Computed values

crystal; space group; lab value; theory; ΔEf [eV atom⁻¹]
LiBC7; Pmmm; -; DFT-r2SCAN; -0.1
Li3Bi (lithium bismuthide); Pm-3m, cubic; Li3Bi (Fm-3m): formation enthalpy = -232.3 kJ/mol; DFT-HSE06; -0.4
ZrAuIn; F-43m, cubic; -; DFT (LDA); -0.6
CsLaO2; R-3m, rhombohedral; -; DFT-r2SCAN; -2.8
Na3InV2O8; Pnnm, orthorhombic; -; DFT-r2SCAN; -2.4
Ba4Y3H17; R-3, rhombohedral; -; DFT-r2SCAN; -0.7
Rb4Hf2ZrSn2O12; P-3m1; -; DFT-r2SCAN; -2.6
Y17FeMo6O36; P1; -; r2SCAN+U; -3.4
MgZnSiO4; Imma, orthorhombic; -; DFT-r2SCAN; -2.6
In5Se; C2/m, monoclinic; -; DFT-r2SCAN; -0.2
CuGeTeO6; C2, monoclinic; -; DFT-r2SCAN; -1.2
Co4Ni5Al; Cmmm; -; DFT-r2SCAN; -0.2
Hf11Nb5N16; I4mm, tetragonal; -; DFT-PBEsol; -1.7
Lu3Y3Ni2; Amm2, orthorhombic; -; DFT-r2SCAN; -0.2
ScFeGe2; Pbam; -; DFT-r2SCAN; -0.5
Mg3Ta4O12F2; P21/c; -; DFT-r2SCAN; -3.2
Cs2AuI5; I4mm, tetragonal; -; r2SCAN+rVV10; -0.9
SiAs2O7; P21, monoclinic; -; DFT-r2SCAN; -1.7
Ca5Sn2As6; Pbam, orthorhombic; -; r2SCAN+rVV10; -1.1
Th2HfO6; Immm; -; r2SCAN+rVV10; -4.0
Li2CoO3; C2/m; -; r2SCAN+U; -1.7
CdZnSn2As4; I-4; -; r2SCAN+rVV10; -0.2
YNiPt2; P63/mmc; -; DFT-r2SCAN; -0.8
NaSr7Al4Nb4O24; P-43m, cubic; -; DFT-r2SCAN; -3.2
RuSiAsP; Pnma, orthorhombic; -; DFT-r2SCAN; -0.4
LiMgSbO4; I-4, tetragonal; -; DFT-r2SCAN; -2.2
TaNiB2; Cmcm; -; DFT-r2SCAN; -0.6
ScW2Mo; P4/nmm, tetragonal; -; DFT-PBEsol; 0.0
14H-SiC; P3m1; SiC (3C, F-43m): formation enthalpy = -62.7 kJ/mol (298 K); DFT-r2SCAN; -0.3
Cs2Mo3O10; C2/c, monoclinic; formation enthalpy = -3077 kJ/mol (monoclinic, powder, 298.15 K, solution calorimetry); DFT-r2SCAN; -2.2
Cd2Zn2TeSe3; C2, monoclinic; -; r2SCAN+rVV10; -0.7
ZnReO3F3; Pmn21, orthorhombic; -; r2SCAN+rVV10; -2.1